First-principles data

We ran PBEsol on Ge4C (space group R3m) and found that its atomic volume is 18.3 Å3/atom.
When iron diphosphide (space group I4/mcm, No. 140) is calculated with LDA, the atomic volume is 11.4 Å3/atom.
We ran MACE-MPA-0 (machine-learned potential) on PbMg3TeSSe2 (space group Cm, No. 8) and found that its atomic volume is 30.2 Å3/atom.
When barium metatantalate (space group P-31m, No. 162) is calculated with r2SCAN, the atomic volume is 15.7 Å3/atom.
When unstrained SiC (R3m) is measured, the volume is 10.36 Å³/atom (diffraction). When silicon carbide (space group C2/m, No. 12) (uniaxially strained by -2.4% along [100]) is calculated with PBEsol, the atomic volume is 10.6 Å3/atom.
We ran BEEF-vdW on TaVSi2SbP (space group P4mm, No. 99) and found that its atomic volume is 16.0 Å3/atom.
We ran r2SCAN on cesium silver calcium telluride (CsAgCaTe2) (space group I-4m2, No. 119) and found that its atomic volume is 37.6 Å3/atom.
When the Ag-Cu-Al compound AgCuAl2 (space group I-4m2, No. 119) is calculated with GAM, the atomic volume is 15.3 Å3/atom.
We ran HSE12s on HfNi2B2 (space group Fmmm) and found that its atomic volume is 10.0 Å3/atom.
Experimentally, unstrained SiS2 (I-42d) has a volume of 21.34 Å³/atom (diffraction). We ran LDA on HP1-SiS2 (space group P21/c) (+0.8% uniaxial strain along [010]) and found that its atomic volume is 21.6 Å3/atom.
When ordered MgSn0.5Si0.5N2 (space group I-42m, No. 121) (at 4 gigapascals) is calculated with PET-OMat-S (machine-learned potential), the atomic volume is 12.1 Å3/atom.
When ordered Cd0.5Zn0.5S0.5Se0.5 (space group P3m1, No. 156) ((0001)-plane biaxial strain: -0.8%) is calculated with LDA, the atomic volume is 22.4 Å3/atom.
We ran GFN1-xTB (tight binding) on Al6As5Sb (space group P3m1, No. 156) ((0001)-plane biaxial strain: +3%) and found that its atomic volume is 23.1 Å3/atom.
In experiments on BeO (P42/mnm), the volume is 6.97 Å³/atom (diffraction). When β-beryllium oxide is calculated with r2SCAN, the atomic volume is 7.1 Å3/atom.
In the lab, EuAuGe (Imm2) shows a volume of 22.27 Å³/atom (diffraction). When europium gold germanide (EuAuGe) (space group P-6m2, No. 187) is calculated with optB86b-vdW+U, the atomic volume is 23.3 Å3/atom.
When ordered BeSn0.5Ge0.5As2 (space group I-4, No. 82) ((001)-plane biaxial strain: -1%) is calculated with WC, the atomic volume is 20.6 Å3/atom.
When InAl3N3As (space group R3m, No. 160) ((0001)-plane biaxial strain: +0.75%) is calculated with LDA, the atomic volume is 14.0 Å3/atom.
When H2GaCl5 (space group P1, No. 1) is calculated with HSE06+D3(BJ), the atomic volume is 23.5 Å3/atom.
When Ca2TiGeO6 (space group Fm-3m, No. 225) is calculated with r2SCAN, the atomic volume is 10.9 Å3/atom.
We ran PBEsol on Sr4GeSe5 (space group I4, No. 79) and found that its atomic volume is 28.6 Å3/atom.
When ordered CdBeS1.5Se0.5 (space group Amm2, No. 38) is calculated with MACE-MPA-0 (machine-learned potential), the atomic volume is 20.4 Å3/atom.
We ran HSE06 on ordered MgSn0.5Ge0.5N2 (space group Pmn21, No. 31) (uniaxially strained by -1% along [100]) and found that its atomic volume is 12.6 Å3/atom.
We ran PET-OMat-S (machine-learned potential) on ordered Mg0.25Hg0.5Zn0.25Te0.75S0.25 (space group Cm, No. 8) and found that its atomic volume is 31.5 Å3/atom.
We ran MACE-MPA-0 (machine-learned potential) on the Nb-Cr compound NbCr3 (space group Immm, No. 71) and found that its atomic volume is 13.6 Å3/atom.